First-principles data

As measured, CuTaN2 (R-3m) has a volume of 12.38 Å³/atom (293 K, diffraction). With GGA-PBE, we obtain for delafossite copper tantalum nitride (R-3m, rhombohedral) a volume of 12.6 Å³/atom. With MACE-MPA-0+D3(BJ) (machine-learned potential), we obtain for MgCdZn2Se4 (Pm) a lowest optical phonon at the zone centre (negative if imaginary) of 32.17 cm⁻¹. With rev-vdW-DF2, we obtain for Ge2InSbTe5 (P3m1) (+1.6% uniaxial strain along [1-100]) a volume of 31.3 Å³/atom. With DFT-LDA, we obtain for Zr2SiAs (Pmn21) a formation energy of -0.97 eV/atom. Calculations on orthorhombic AsSbSe₃ (Pnma, orthorhombic) with PBE+D3(BJ) yield a calculated smallest direct gap of 0.459 eV. Calculations on Al2PAs (R3m) (on the lattice of Ga2PAs) with GGA-PBEsol yield a mean distance to the nearest neighbour of 2.381 Å and a mean distance from the Al site to its 4 nearest neighbours of 2.402 Å. Calculations on monoclinic Ga₄SnO₈ (C2/m, monoclinic) with MACE-MPA-0 (machine-learned potential) (remark: without LO-TO splitting) yield a highest zone-center phonon frequency of 708 cm-1. Calculations on hexagonal dipotassium disulfide (P-62m, hexagonal) with GGA-PBEsol yield a calculated band gap of 1.42 eV. In experiments on CO2 (Pa-3), the volume is 14.82 Å³/atom (150 K, diffraction). Calculations on tetragonal carbon dioxide (P4₃2₁2, tetragonal) with PBE+D3(BJ) yield a volume of 7.7 Å³/atom. With GGA-PBEsol, we obtain for In3GaNAs3 (Pmm2) a formation energy of -0.06 eV/atom. With rSCAN, we obtain for tetragonal barium aluminum tantalate (P4/mmm, tetragonal) a volume of 12.9 Å³/atom. Calculations on monoclinic InScAl₂O₆ (Cm, monoclinic) with GGA-PBEsol yield a formation energy of -2.74 eV/atom. With GGA-PBE, we obtain for monoclinic K₂LaScTe₄ (C2/m, monoclinic) a bulk modulus of 27 GPa. Calculations on orthorhombic CuAuTe (Cmcm, orthorhombic) with GGA-PBEsol yield a lowest optical phonon at the zone centre (negative if imaginary) of 33.13 cm⁻¹. Calculations on monoclinic In₄PAs₃ (Pc, monoclinic) with DFT-LDA yield a formation energy of -0.21 eV/atom. With GGA-PBEsol, we obtain for tetragonal ScAlN₂ (P4/mmm, tetragonal) (+2.4% biaxial strain in the (100) plane, other dimensions held) an energy relative to the unstrained cell of 19.17 meV/atom and a mean in-plane stress, positive in tension of 12.47 GPa.